Calculated properties

Task: estimate the Boltzmann equation in PET-MAD, on a structure that the potential relaxed and DFT didn't result for orthorhombic LuSF (space group #62) (temperature: 300).
Answer: mean lattice thermal conductivity at 300 K by the Boltzmann equation in a learned potential 3.69 W/(m K), lattice thermal conductivity in its best direction at 300 K by the Boltzmann equation in a learned potential 4.86 W/(m K), lattice thermal conductivity in its worst direction at 300 K by the Boltzmann equation in a learned potential 2.44 W/(m K), ratio of the best direction's lattice thermal conductivity to the worst's at 300 K by the Boltzmann equation in a learned potential 1.99, mean lattice thermal conductivity with one isotope of each element at 300 K by the Boltzmann equation in a learned potential 3.69 W/(m K) and mean width of the phonons, as a share of their frequency, at 300 K by the Boltzmann equation in a learned potential 2.6 %

Task: estimate the hybrid DFT (HSE06) result for molybdomenite (lead selenite).
Answer: volume 16.4 Å³ per atom
As measured, it has a volume of 15.93 Å³/atom (diffraction).

Task: estimate the the Bethe-Salpeter equation (on r2SCAN's bands, from G0W0's gap) result for Ca(OH)F (space group P213) (gap: G0W0).
Answer: computed photon energy of the first bright exciton (counted from G0W0's gap) 8.00 eV

Q: What does r2SCAN+U give for CaNiO2 (space group Fd-3m)?
A: The net magnetic moment is 0.50 μB per atom.

Q: What does r2SCAN+rVV10 give for CsAgAu2S2 (space group C2/m)?
A: The formation energy is -0.52 eV per atom.

Task: estimate the PBEsol, at 300 K with vibrations result for cubic CaDyReH6 (space group #216).
Answer: volume at 300 K with vibrations by PBEsol 10.23 Å³ per atom

Task: estimate the r2SCAN+rVV10 result for rhombohedral Ca2P (space group #166).
Answer: density 1.78 g/cm³, energy above competing phases 136 meV/atom, cohesive energy 3.66 eV/atom and states at Fermi level 0.50 per eV per atom

Task: estimate the hybrid DFT (HSE06) result for trigonal Sr2AcN2Cl (space group #164).
Answer: computed band gap 1.86 eV

Q: What does DFT-PBEsol give for cubic AcCuO3 (space group #221)?
A: The density is 9.56 g/cm³ and the states at Fermi level is 0.24 per eV per atom.

Task: estimate the DFT (r2SCAN) result for monoclinic K4Nb3SbO12 (space group #8).
Answer: density 4.89 g/cm³, energy above competing phases 8 meV/atom and cohesive energy 5.49 eV/atom

Task: estimate the r2SCAN+rVV10 result for alpha-AlF3 (space group R-3c).
Answer: formation energy -3.92 eV per atom
Experiment gives it a formation enthalpy of -1498.7 kJ/mol, or -3.8832 eV/atom (298 K).

Task: estimate the linear response in PBEsol result for cubic OsHg3 (space group #221).
Answer: electron-phonon coupling λ 0.16

Task: estimate the DFT (r2SCAN) result for rhombohedral LuAlF6 (space group #148).
Answer: volume 14.2 Å³ per atom

Task: estimate the hybrid DFT (HSE06) result for chalcopyrite copper indium telluride.
Answer: computed least direct gap 0.98 eV
Experimentally, it has a band gap of 0.93 eV (polycrystal, 295 K, diffuse reflectance).

Task: estimate the r2SCAN+rVV10 result for orthorhombic cesium tribromide (CsBr3) (space group #62).
Answer: formation energy -1.10 eV per atom
In the lab, it shows a formation enthalpy of -432.6 kJ/mol, or -1.121 eV/atom (298.15 K, National Bureau of Standards evaluation of measurements).

Task: estimate the DFT (r2SCAN) result for hexagonal Hf4GaAlC2 (space group #187).
Answer: phonon-limited resistivity at 300 K along the best direction in r2SCAN 13.44 μΩ cm

Q: What does DFT (r2SCAN) give for orthorhombic ScPdGe (space group #62)?
A: The volume is 17.2 Å³ per atom.

Q: What does anisotropic Eliashberg theory in PBEsol give for CuBe3 (space group I4/mmm)?
A: The superconducting temperature by anisotropic Eliashberg theory is 0.4 K.

Task: estimate the r2SCAN+D4 result for trigonal BNH (space group #156).
Answer: net magnetic moment 0.00 μB per atom

Q: What does r2SCAN+rVV10 give for tetragonal InPS4 (space group #82) (remark: without LO-TO splitting)?
A: The highest zone-center phonon frequency is 550 cm⁻¹.

Task: estimate the DFT (r2SCAN) result for triclinic KBiTi2O6 (space group #1).
Answer: net magnetic moment 0.00 μB per atom

Q: What does hybrid DFT (HSE06) give for tetragonal KAuPo (space group #129)?
A: The computed band gap is 0.00 eV.

Q: What does r2SCAN+rVV10 give for orthorhombic Pb2SnGeTe4 (space group #65)?
A: The net magnetic moment is 0.00 μB per atom.

Q: What does DFT (r2SCAN) give for orthorhombic SrLuCuTe3 (space group #63) (remark: without LO-TO splitting)?
A: The highest zone-center phonon frequency is 152 cm⁻¹.

Task: estimate the hybrid DFT (HSE06) result for MgBeCl4 (space group Cmcm).
Answer: computed least direct gap 5.90 eV and density 2.28 g/cm³

Q: What does isotropic Eliashberg theory in r2SCAN give for tetragonal CaTc2Si2 (space group #139)?
A: The superconducting temperature by isotropic Eliashberg theory in r2SCAN is 7.8 K.

Task: estimate the DFT-PBE result for tetragonal Pd2Bi (space group #139).
Answer: volume 19.7 Å³ per atom

Q: What does DFT (r2SCAN) give for InHI2 (space group Immm)?
A: The volume is 30.6 Å³ per atom.

Task: estimate the DFT (r2SCAN) result for orthorhombic Ta2V3Ga (space group #38).
Answer: volume 15.1 Å³ per atom

Task: estimate the r2SCAN, of the electrons alone, at long wavelengths result for hexagonal cesium auride oxide (Cs3AuO) (space group #194).
Answer: refractive index 2.060 and birefringence 0.120

Task: estimate the DFT (r2SCAN) result for hexagonal Ti3Rh2In3 (space group #189).
Answer: net magnetic moment 0.00 μB per atom

Task: estimate the linear response in PBEsol result for SrAu4Tl (space group F-43m).
Answer: electron-phonon coupling λ 1.02